Calculated properties

PBEsol predicts that Ca6In2O (Fm-3m) has a ΔEf of -0.92 eV/atom. PBEsol predicts that tetragonal ZrSr2O2Se2 (No. 139) has a frequency of the lowest Γ-point optical mode (negative values denote imaginary frequencies) of 74.17 cm⁻¹, an average high-frequency dielectric constant of 6.455, an absorption edge at α = 10 μm⁻¹ of 2.507 eV, a reflectance (589 nm) of 24.81 %, an index of refraction n for 589 nm light of 2.949 and an extinction coefficient κ (λ = 589 nm) of 0.307. optPBE-vdW gives TiTaO4 (P2/c) (remark: doubtful: it includes the strain energy of another functional's geometry) a ΔEf of -3.10 eV/atom. PBEsol predicts that rhombohedral FeMn3Hf2 (No. 166) (+2.25% equibiaxial strain in (10-10), other strain components zero) has a net magnetic moment μ of 0.57 μB per atom. PBEsol gives trigonal Sn4Rh (No. 152) (at p = 0.5 GPa) a DOS near EF (about ±0.4 eV) of 0.333 states/eV per atom. r2SCAN gives monoclinic BiNi2SbAs2 (No. 4) (with the lattice vectors of Pt2BiSbAs2) a DOS near EF (about ±0.4 eV) of 0.473 states/eV per atom. GFN1-xTB (tight binding) gives orthorhombic TiSSe (No. 24) (remark: doubtful: it relaxed to a cell whose proportions differ from the given one's by over 8%) an atomic volume of 23.3 Å^3/atom. PBEsol+DMFT predicts that orthorhombic CoCaOS (No. 36) has a largest lasting magnetic moment of any d shell in the paramagnetic regime of 2.782 Bohr magnetons and a max. d-shell μ_inst of 2.826 Bohr magnetons. r2SCAN gives tetragonal ScSmSi (No. 139) (with the lattice vectors of LuScSi) a calculated VBM–CBM gap of 0.00 eV. AM05 predicts that tetragonal Ag4Co2NbTa (No. 115) has a calculated VBM–CBM gap of 0.00 eV. PBEsol predicts that tetragonal Sn4NiMn (No. 123) (remark: not the ground state) has a ΔEf of -0.02 eV/atom. r2SCAN predicts that tetragonal Os2PO5 (No. 141) has an index of refraction n for 193 nm light of 2.479 and an extinction coefficient κ (λ = 193 nm) of 0.295. HSE06 gives CuAlTe2 (Fdd2) a calculated VBM–CBM gap of 2.22 eV. In the lab, CuAlTe2 (I-42d) shows a band gap of 2.06 eV (approximate). r2SCAN predicts that rhombohedral TbNaS2 (No. 166) has a highest spin magnetic moment among all atomic sites of 5.810 Bohr magnetons. vdW-DF2 predicts that orthorhombic CoIrRu (No. 25) has a net magnetic moment μ of 0.39 μB per atom. PET-OMat-S (machine-learned potential) predicts that hexagonal Ti (No. 191) has a bulk modulus K of 106 GPa. Experiment gives Ti (P6/mmm) a bulk modulus of 111 GPa (polycrystal, resonant ultrasound). HSE06 gives tetragonal AlRu12Si3 (No. 123) (with the lattice vectors of Ni12AlSi3) a calculated VBM–CBM gap of 0.00 eV. HSE06+D3 predicts that orthorhombic C6H2Br2N2O (No. 19) (at p = 1 GPa) has a longest C bond length in the first coordination shell of 1.430 angstrom and a relative change in volume ΔV/V0 of -8.204 %. TASK gives trigonal Re2V2STe7 (No. 156) a DOS near EF (about ±0.4 eV) of 0.389 states/eV per atom, a near-EF spin polarization of 75.76 % and a highest spin magnetic moment among all atomic sites of 1.788 Bohr magnetons. optB88-vdW gives rhombohedral In2CdSiO6 (No. 146) (+1.5% axial strain in the [0001] direction) a calculated min. direct gap of 1.320 eV. MS1 gives tetragonal Al4IrRh3 (No. 123) a DOS near EF (about ±0.2 eV) of 0.253 states/eV per atom. vdW-DF-cx gives double perovskite La2MgGeO6 (remark: doubtful: it includes the strain energy of another functional's geometry) a ΔEf of -3.04 eV/atom. PBEsol gives WSiC2 (R3m) (+1.6% uniaxial strain along [1-100]) a calculated VBM–CBM gap of 0.00 eV. MACE-MPA-0 (machine-learned potential) predicts that orthorhombic CuPTe3 (No. 36) has an atomic volume of 27.1 Å^3/atom. r2SCAN gives orthorhombic PtCs2Sb2 (No. 63) a calculated min. direct gap of 1.090 eV. r2SCAN gives tetragonal TiCs3F6 (No. 139) a highest spin magnetic moment among all atomic sites of 0.905 Bohr magnetons. PBEsol gives stannite-type SnCdCu2S4 (+1% axial strain in the [110] direction) an E_strain of 0.488 meV per atom and a uniaxial stress (tension positive) of 0.777 GPa. HSE06 gives cubic NbCrSrBaO6 (No. 216) (ferromagnetic (001) planes stacked antiferromagnetically) a calculated VBM–CBM gap of 3.42 eV. PBEsol predicts that anatase (TiO2) ((001) plane strained biaxially by +1%) has a strain along the (001) plane normal of -1.470 %. r2SCAN gives monoclinic Zr2Cu4Te5S (No. 8) ((001) plane strained biaxially by +4.5%) a calculated min. direct gap of 0.607 eV. r2SCAN predicts that orthorhombic Rh5Hf (No. 65) ((001) plane strained biaxially by +1%) has an atomic volume of 14.8 Å^3/atom. N12 predicts that Sb3Ga3N5As (P3m1) (+0.5% biaxial strain in the (0001) plane) has a DOS near EF (about ±0.4 eV) of 0.239 states/eV per atom.